Calculated properties

Ge3Si5 (P-4m2), +2.4% biaxial strain in the (110) plane
functional: Tersoff (force field)
energy relative to the unstrained cell: 10.84 meV/atom
mean in-plane stress, positive in tension: 3.370 GPa

V2O (vanadium oxide) (P-3m1), at the lattice parameters of Ti2O
functional: HSE
density of states within about 0.2 eV of the Fermi level: 0.670 states/eV per atom
mean Fermi velocity: 3.028 10⁵ m/s

Bi2SO6 (C2/c)
functional: MACE-MPA-0+D3(BJ) (machine-learned potential)
bulk modulus: 133 GPa

kesterite CZTSe, at 3 gigapascals
functional: r²SCAN
lattice constant a: 5.619 Å
lattice constant c: 11.23 Å
density: 5.875 g/cm³
mean distance to the nearest neighbour: 2.405 Å
shortest distance from Sn to its first shell of neighbours: 2.557 Å
longest distance from Sn to its first shell of neighbours: 2.557 Å
experiment: Cu2ZnSnSe4 (tetragonal, I-4) at ambient pressure: density = 5.689 g/cm³; Cu2ZnSnSe4 (I-4) at ambient pressure: a = 5.694, c = 11.353 Å (300 K, powder XRD)

NaAgIn2S2Te2 (C2)
functional: MACE-MPA-0+D3(BJ) (machine-learned potential)
bulk modulus: 28 GPa

Ca4Nb2Se9 (calcium niobium selenide) (P6_3/m)
functional: r²SCAN
remark: doubtful
hole mass (harmonic mean over directions): 0.720 m_e

Zn7S3Te4 (Imm2)
functional: HSE
formation energy: -0.72 eV per atom

Li2CuBi (F-43m)
functional: HSE
remark: doubtful
computed band gap: 0.21 eV

perovskite Ti3AlC, ε_biax = -1.2% in the (001) plane
functional: HSE03
computed band gap: 0.00 eV

Ga2Al2AsSb3 (Cm)
functional: GGA-PBEsol
electron effective mass: 0.06 electron masses

CaSbO2Cl (P2_1/m), ε_biax = +2% in the (001) plane
functional: HSE
computed band gap: 4.40 eV

GaAlB2As4 (Amm2)
functional: GGA-PBEsol
hole mass (harmonic mean over directions): 0.187 m_e
shear modulus (Hill average): 64.25 GPa
Young's modulus (Hill average): 157.5 GPa
Poisson's ratio (Hill average): 0.226
Vickers hardness (empirical estimate): 9.702 GPa